With LDA, we obtain for Y6SnSiC2 [Fm-3m] a near-Fermi-level density of states (DOS, window half-width ≈ 0.4 eV) of 0.393 states/eV per atom. Calculations on SrCaSi [F-43m] with r2SCAN yield a mean atomic volume of 33.9 Å^3/atom. Measurements on SrCaSi (Pnma) find a volume of 30.63 Å³/atom (diffraction). Calculations on Ga7NP3Sb3 [R3m] with PET-OMat-S (machine-learned potential) yield a mean atomic volume of 23.3 Å^3/atom. With PET-OMat-S (machine-learned potential), we obtain for AgCuTlInTe4 [I-4] a bulk modulus B0 of 37 GPa. Calculations on InAl4P5 [I-4m2] with r2SCAN yield a theoretical band gap Eg of 1.85 eV. With PBEsol, we obtain for Fe4Al3GaGe4 [I4mm] a mean atomic volume of 14.0 Å^3/atom. With r²SCAN+D3(BJ), we obtain for GeF4 [I-43m] (at 3 GPa) a mean atomic volume of 13.1 Å^3/atom. When GeF4 (I-43m) at ambient pressure is measured, the volume is 16.50 Å³/atom (diffraction). With r2SCAN, we obtain for Hf2VC2 [R-3m] a mean atomic volume of 13.2 Å^3/atom. With LDA, we obtain for AgCu4Sn [F-43m] a near-Fermi-level density of states (DOS, window half-width ≈ 0.2 eV) of 0.384 states/eV per atom. Calculations on Na2PbSe2 [P-3m1] with PBEsol yield a C13 of 26.77 GPa, a C33 of 47.64 GPa, a C44 of 22.22 GPa, a Hill-averaged Poisson ratio of 0.294, an isotropic aggregate VP of 3.391 km/s and an aggregate shear-wave velocity VS of 1.831 km/s. With r2SCAN, we obtain for MgCoGa [I4mm] a near-Fermi-level density of states (DOS, window half-width ≈ 0.2 eV) of 0.446 states/eV per atom, an average Fermi velocity of 4.604 10⁵ m/s, a spin polarisation near the Fermi level of -8.87 %, a shear modulus (VRH average) of 60.28 GPa, a Young's modulus (Voigt–Reuss–Hill average) of 146.3 GPa and a C11 of 149.2 GPa. With LDA, we obtain for CuSiO3 [Pmma] (biaxially strained by +1% in the (001) plane) (remark: not the ground state) a net magnetization of 0.20 μ_B/atom. Calculations on Ti6InBi [Pm-3] with PBEsol (remark: without LO-TO splitting) yield a highest Γ-point phonon frequency of 308 cm⁻¹. With HSE06+D3(BJ), we obtain for Sb2OSe2 [C2/m] a bulk modulus B0 of 37 GPa. Calculations on Ca2VO3 [Immm] ([010] axis strained by +1.6%, remaining dimensions unchanged) with HSE06 yield a theoretical band gap Eg of 3.54 eV. Calculations on Cs2SrCdCl6 [Fm-3m] (biaxially strained by +1.6% in the (110) plane) with mBEEF yield a mean atomic volume of 34.1 Å^3/atom. With PET-MAD-S 1.6+D3(BJ) (machine-learned potential), we obtain for BaCu2GeSe4 [I222] (-0.75% biaxial strain in the (001) plane) a strain energy of 0.669 meV/atom and an average in-plane stress (tensile positive) of -0.573 GPa. With PET-OMAD-S (machine-learned potential), we obtain for Mg2CdTeSe2 [P21] a shear modulus (VRH average) of 12.63 GPa, a Young's modulus (Voigt–Reuss–Hill average) of 34.46 GPa, a maximum phonon frequency at Γ (simulation cell) of 278.0 cm⁻¹, a mixing enthalpy with respect to Cmc21 Mg2CdTe3 and Cmc21 Mg2CdSe3 of 10.34 meV/atom, a Hill-averaged Poisson ratio of 0.364 and an isotropic aggregate VP of 3.720 km/s. Calculations on RuAg3 [P-6m2] with PBEsol yield a crystallographic density Dx of 11.21 g/cm3, an avg. NN distance rNN of 2.767 Å, a unit-cell parameter a of 2.767 Å, a lattice parameter c of 9.483 Å and an average of the 12 shortest interatomic distances from the Ag site of 2.820 Å. Calculations on Rh3Ir [Pm-3m] with PBEsol+DMFT yield a maximum dynamically screened moment of a d shell in the paramagnetic state of 0.113 μB, a maximum instantaneous local moment of a d shell of 1.309 μB and a quasiparticle mass enhancement of 1.146. With PBEsol, we obtain for BaAuIn3 [I4mm] a bulk modulus B0 of 53 GPa. Calculations on Sr2Li2CoO2S2 [I4/mmm] with r2SCAN yield a near-Fermi-level density of states (DOS, window half-width ≈ 0.2 eV) of 0.222 states/eV per atom, a spin polarisation near the Fermi level of -75.78 % and a maximum atom-resolved spin moment of 2.204 μB. With r2SCAN, we obtain for Zr2CS MAX phase [P63/mmc] (biaxially strained by -1.5% in the (10-10) plane) an electron-phonon coupling constant λ of 0.169 and a conduction-electron mean free path at 300 K of 19.01 nm. With r2SCAN, we obtain for Ba2Ca2As2O [I4/mmm] a hole conductivity effective mass (directional harmonic mean) of 0.300 m₀.